Computed values

| Compound | Space group | observed | Method | Result |
|---|---|---|---|---|
| YZr2Rh2 | I4/mmm | - | r2SCAN | elastic constant C11 163 GPa; elastic constant C12 97.5 GPa; elastic constant C13 104 GPa; elastic constant C33 149 GPa; elastic constant C44 21.9 GPa; elastic constant C66 47.6 GPa |
| MnSiPO | Pmc2_1 | - | r2SCAN | elastic constant C11 136 GPa; elastic constant C12 37.2 GPa; elastic constant C13 18.7 GPa; elastic constant C22 125 GPa; elastic constant C23 28.1 GPa; elastic constant C33 117 GPa |
| Ba2CuRuO6 | I4/mmm | - | r2SCAN | elastic constant C11 270 GPa; elastic constant C12 85.3 GPa; elastic constant C13 92.5 GPa; elastic constant C33 130 GPa; elastic constant C44 67.9 GPa; elastic constant C66 50.2 GPa |
| rocksalt SrPo | - | - | r2SCAN+rVV10 | elastic constant C11 79.6 GPa; elastic constant C12 9.3 GPa; elastic constant C44 14.2 GPa |
| Au3InSn | Pmmn | - | r2SCAN | elastic constant C44 10.8 GPa; elastic constant C55 17.3 GPa; elastic constant C66 2.2 GPa |
| α-MnAs | P6_3/mmc | C11 49.8 GPa (single crystal, inverted from compliances measured by Dörfler and Bärner), C12 12.7 GPa (single crystal, inverted from compliances measured by Dörfler and Bärner), C13 14 GPa (single crystal, inverted from compliances measured by Dörfler and Bärner), C33 119 GPa (single crystal, inverted from compliances measured by Dörfler and Bärner), C44 37 GPa (single crystal, inverted from compliances measured by Dörfler and Bärner) | r2SCAN | elastic constant C11 126 GPa; elastic constant C12 57.7 GPa; elastic constant C13 38.0 GPa; elastic constant C33 112 GPa; elastic constant C44 59.3 GPa |
| C12H12Br2CdN4O6 | Fdd2 | - | r2SCAN+rVV10 | elastic constant C11 16.6 GPa; elastic constant C12 14.9 GPa; elastic constant C13 10.2 GPa; elastic constant C22 33.9 GPa; elastic constant C23 8.9 GPa; elastic constant C33 20.6 GPa |
| MgVP2O7 | P2_1/c | - | r2SCAN+U | elastic constant C46 -23.4 GPa |